[PET-MAD-S 1.6 (machine-learned potential)] ZnGeN2 [R-3m]: formation enthalpy = 0.1 eV atom⁻¹
[PBEsol] β-cristobalite SiO2 [I-42d] (remark: without LO-TO splitting): highest optical phonon frequency at Γ = 1104 1/cm [experiment: SiO2 (P42/mnm): highest zone-centre phonon = 966.2 cm⁻¹ (Raman)]
[PBEsol] B2GaP3 [#119]: average volume per atom = 14 Å3/atom
[PBEsol] potassium tetrachloropalladate [#123]: lowest zone-centre optic mode frequency (negative when imaginary) = 77.74 1/cm, average κ_L at 300 K = 0.597 W m⁻¹ K⁻¹, κ_L perpendicular to c at 300 K = 0.612 W m⁻¹ K⁻¹, c-axis lattice thermal conductivity at 300 K = 0.565 W m⁻¹ K⁻¹, average lattice thermal conductivity of the isotopically pure crystal at 300 K = 0.599 W m⁻¹ K⁻¹
[PET-OMAD-S (machine-learned potential)] AuCu3-type In3Y [#221]: average volume per atom = 24 Å3/atom [experiment: volume = 24.33 Å³/atom (diffraction)]
[LDA] TiW2 [#164]: density of states within about 0.2 eV of the Fermi energy = 1.035 states/eV per atom, avg. Fermi velocity v_F = 3.857 10⁵ m/s
[r2SCAN] B2 FeTi, using the TiRu cell parameters (remark: doubtful): density of states within about 0.2 eV of the Fermi energy = 0.704 states/eV per atom, avg. Fermi velocity v_F = 4.481 10⁵ m/s, spin polarisation near the Fermi level = -30.49 %, maximum site-projected spin moment = 2.211 μB
[RPBE+SOC] L12 zirconium trialuminide (remark: doubtful): avg. Fermi velocity v_F = 7.148 10⁵ m/s
[TPSS] rutile tin dioxide, (001) in-plane biaxial strain of +0.75%: conduction-band effective mass = 0.18 m₀ [experiment: unstrained SnO2 (P42/mnm): electron mass = 0.3 m_e (density-of-states)]
[r2SCAN] Al3N2P [P3m1] (remark: without LO-TO splitting): highest optical phonon frequency at Γ = 732 1/cm
[HSE06@PBE] HgMgS2 [#115], +2% biaxial strain parallel to (001), zero out-of-plane strain: calculated E_g^dir = 2.017 eV
[r2SCAN] N4Nb2RuZr [#187]: calculated energy band gap = 0.0 eV
[r²SCAN+D3(BJ)] Al3AsSb2 [#119]: direction-averaged hole mass m_h (harmonic mean) = 0.216 m₀
[PBEsol+D3(BJ)] SrAlSiH [P3m1]: average volume per atom = 18 Å3/atom
[LDA] NaLi2Bi [Fm-3m]: conduction-band effective mass = 0.25 m₀
[PBEsol] STeZn2 [#156] (remark: without LO-TO splitting): highest optical phonon frequency at Γ = 298 1/cm
[LDA] hexagonal cadmium telluride, at 4.5 GPa: average volume per atom = 30 Å3/atom [experiment: CdTe (F-43m) at ambient pressure: volume = 34.01 Å³/atom (diffraction)]
[AM05] scandium bromide [#221]: average volume per atom = 36 Å3/atom
[PBEsol] beta′-AgMg: λ_ep = 0.232, electronic mean free path at T = 300 K = 25.44 nm
[PBE] niobium arsenide [#194]: density of states within about 0.2 eV of the Fermi energy = 0.518 states/eV per atom, avg. Fermi velocity v_F = 2.501 10⁵ m/s
[PBEsol] alpha-boron suboxide, (0001) in-plane biaxial strain of -3%: lattice parameter a = 5.209 Å, c = 12.36 Å, volumetric mass density = 2.775 g/cm3, mean nearest-neighbor separation = 1.546 Å, minimum first-shell coordination distance d_min of O = 1.448 Å, longest center-to-vertex distance in the O coordination polyhedron = 1.448 Å [experiment: unstrained B6O (B4C type, R-3m): density = 2.64 g/cm³ (powder); unstrained B6O (R-3m): a = 5.367, c = 12.325 Å]
[PBEsol0] lithium fluoride, (111) in-plane biaxial strain of +1%: calculated energy band gap = 11.9 eV [experiment: unstrained LiF (NaCl structure, Fm-3m): band gap = 13.6 eV]
[PET-OMAD-S (machine-learned potential)] Al6NP5 [#157]: speed of sound (longitudinal, polycrystalline) = 7.769 km s⁻¹, v_t (polycrystal) = 4.128 km s⁻¹, Debye characteristic temperature from elastic data = 521.0 K
[r2SCAN] ZrNb2CN2 [I4/mmm]: ρ_0 × λ (∥ c) = 20.53 10⁻¹⁶ Ω m²